Computed values

When SiO2 (P3221) is measured, the volume is 12.56 Å³/atom (diffraction). SiO2 in I-42d, #122 was studied in DFT (r2SCAN), where its cell volume per atom equals 14.9 Å³/atom.

Ag2O3 in Fdd2, #43 was studied in DFT (r2SCAN), where its B_0 equals 95 GPa.

Within DFT (r2SCAN), Cs2BaSiO4 in P213 is found to have an E_f of -2.60 eV/atom.

Zr4RhIn in P4/mmm was studied in DFT (r2SCAN), where its cell volume per atom equals 20.8 Å³/atom.

Within hybrid DFT (HSE06), MnZn6In16PbSn8Sb32 in P-42m, #111 is found to have a calculated band gap of 0.00 eV.

Within the study of a defect (r²SCAN, against HSE06's band edges), a Ca atom occupying a Dy lattice site (Ca_Dy) in Nd6Dy9H4O15F11 in Cm, #8 is found to have a dopant formation energy ΔE_f at E_F = E_VBM + E_g/2 of 1.27 eV.

Within hybrid DFT (HSE06), Zr2O2SeS in P4mm is found to have a calculated lowest direct bandgap of 1.46 eV.

Within the study of a defect (r²SCAN+rVV10, against HSE06's band edges), H in an interstitial position (H_i) in In7AsP6 in Cmc21, #36 is found to have a ΔH_f of the defect at E_F = E_VBM + E_g/2 in its most favorable growth limit of 1.63 eV.

Within DFT (r2SCAN), Pm8Al3N6 in P-3m1, #164 is found to have a shear modulus of elasticity of 74 GPa and an E-modulus of 181 GPa.

Within DD-r²SCANH with spin-orbit coupling, ZnSO4 in Pna21, #33 is found to have a calculated band gap of 8.68 eV.

MnNi2 in C2/m was studied in DFT (r2SCAN), where its shear modulus of elasticity equals 96 GPa and its E-modulus equals 243 GPa.

Ti10Mo6N15 in P4/mmm was studied in DFT (r2SCAN), where its cell volume per atom equals 9.9 Å³/atom.

Within r²SCAN+rVV10, ScAs2I9 in P1 is found to have an E_f of -0.61 eV/atom.

Within DFT-PBEsol, TiMo2In2C2 in P63/mmc, #194 is found to have a B_0 of 171 GPa.

CeSi2 in I41/amd was studied in DFT (r2SCAN), where its B_0 equals 80 GPa.

Ag4CrF7 in P21 was studied in DFT (r2SCAN) (remark: the magnetic order is undecided), where its net spin moment equals 0.25 μ_B/atom.